La2CuPdO6 (R-3) was studied in DFT-HSE06, where its computed smallest direct band-gap energy Eg,dir equals 1.19 eV.
K4ZnF6 (R-3c) was studied in DFT-HSE06, where its computed smallest direct band-gap energy Eg,dir equals 7.39 eV and its computed band gap with SOC equals 7.29 eV.
Within DFT-HSE06, ErCrO4(OH) (P21/c) (remark: 4f levels left out) is found to have a computed smallest direct band-gap energy Eg,dir of 3.86 eV.
Within DFT-r2SCAN, monoclinic Pt2Sr3O6 (C2/c) is found to have a computed smallest direct band-gap energy Eg,dir of 2.28 eV and a computed band gap with SOC of 2.21 eV.
Within DFT-HSE06, monoclinic Y3GeO8H3 (P21/m) is found to have a computed smallest direct band-gap energy Eg,dir of 6.11 eV and a computed band gap with SOC of 6.10 eV.
Within r²SCAN+rVV10, monoclinic Ag2RbBrCl2 (P21/m) is found to have a computed smallest direct band-gap energy Eg,dir of 2.31 eV.
Within r²SCAN+U, rhombohedral ZrMnO3 (R3c) is found to have a computed smallest direct band-gap energy Eg,dir of 3.65 eV.
Within r²SCAN+rVV10, LaZnInSe3 (Cmcm) is found to have a computed smallest direct band-gap energy Eg,dir of 1.73 eV.
Sb2P4O13 (C2/c) was studied in DFT-HSE06, where its computed smallest direct band-gap energy Eg,dir equals 5.98 eV, its computed band gap with SOC equals 5.87 eV and its computed direct gap Eg,dir with spin-orbit coupling included equals 5.90 eV.
orthorhombic MnMg3Te4 (Pmn21) was studied in DFT-HSE06, where its computed smallest direct band-gap energy Eg,dir equals 3.28 eV and its computed band gap with SOC equals 3.11 eV.
Within DFT-HSE06, Gd4O4Se3 (Amm2) is found to have a computed smallest direct band-gap energy Eg,dir of 2.07 eV. Experimentally, Gd4O4Se3 (C2/m) has a band gap of 1.46 eV (powder, diffuse reflectance).
Within DFT-HSE06, monoclinic KH3Se2O6 (P21/c) is found to have a computed smallest direct band-gap energy Eg,dir of 6.00 eV and a computed band gap with SOC of 5.94 eV. Measurements on KH3Se2O6 (Pbcn) find an optical gap of 4.9 eV (single crystal, 298 K, approximate value, optical absorption edge).